Calculated properties

Fe3Ti4O13 (Cm, no. 8) by r2SCAN+U → volume 11.4 Å³/atom
PdI5Cl (Ima2, no. 46) by DFT (PBE) → volume 127.2 Å³/atom
Na2MnCl6 (P42/mnm, no. 136) by DFT (PBE) → volume 25.7 Å³/atom
Hg7Al2Br8 (P-1) by r2SCAN+D4 → volume 32.2 Å³/atom
LiTaPt2 (Cm, no. 8) by r2SCAN meta-GGA → volume 15.2 Å³/atom
Ag2FeO4 (Pnma) by r2SCAN meta-GGA → volume 13.2 Å³/atom
LiCrP2S6 (P2/c) by DFT (PBE) → volume 23.2 Å³/atom
CsLuF4 (Fd-3m, no. 227) by PBE0 → volume 17.5 Å³/atom
CaOs2Ge2 (I4/mmm, no. 139) by r2SCAN meta-GGA → volume 18.1 Å³/atom
KVBr3 (P63/mmc, no. 194) by r2SCAN+rVV10 → volume 28.4 Å³/atom
GaIrS3 (Cmc21, no. 36) by r2SCAN+rVV10 → volume 18.6 Å³/atom
Mg(ClO4)2 (R-3, no. 148) by r2SCAN+rVV10 → volume 12.9 Å³/atom; vs lab value: Mg(ClO4)2 (P21/c): volume 12.82 Å³/atom (296 K, diffraction)
Na2LiAs (F-43m, no. 216) by r2SCAN+rVV10 → volume 19.1 Å³/atom
AgMnF4 (I41md, no. 109) by DFT (PBE) → volume 15.3 Å³/atom
KAgPdO2 (Cmcm) by HSE06 hybrid DFT → volume 16.4 Å³/atom
NiPS (P41212) by r2SCAN meta-GGA → volume 16.0 Å³/atom; vs lab value: NiPS (P213): volume 14.16 Å³/atom (diffraction)
NaYCl4 (P2/c, no. 13) by DFT (PBE) → volume 28.8 Å³/atom
Cs5Bi3B2S10 (P2/m, no. 10) by r2SCAN+rVV10 → volume 29.1 Å³/atom
Cr2Th3P2O4 (I4/mmm) by r2SCAN meta-GGA → volume 16.0 Å³/atom
USi (Pnma, no. 62), spin-unpolarized by r2SCAN meta-GGA → volume 18.6 Å³/atom
Tm2BeSiO6 (P21/c, no. 14) by DFT (PBE) → volume 9.4 Å³/atom
lead-zinc melilite (Pb2ZnSi2O7) by r2SCAN meta-GGA → volume 14.2 Å³/atom
U2Ir2Ge3Sb (Immm, no. 71) by DFT (PBE) → volume 20.2 Å³/atom
Pb2Fe3O6Cl (P-1, no. 2) by r2SCAN+U → volume 16.7 Å³/atom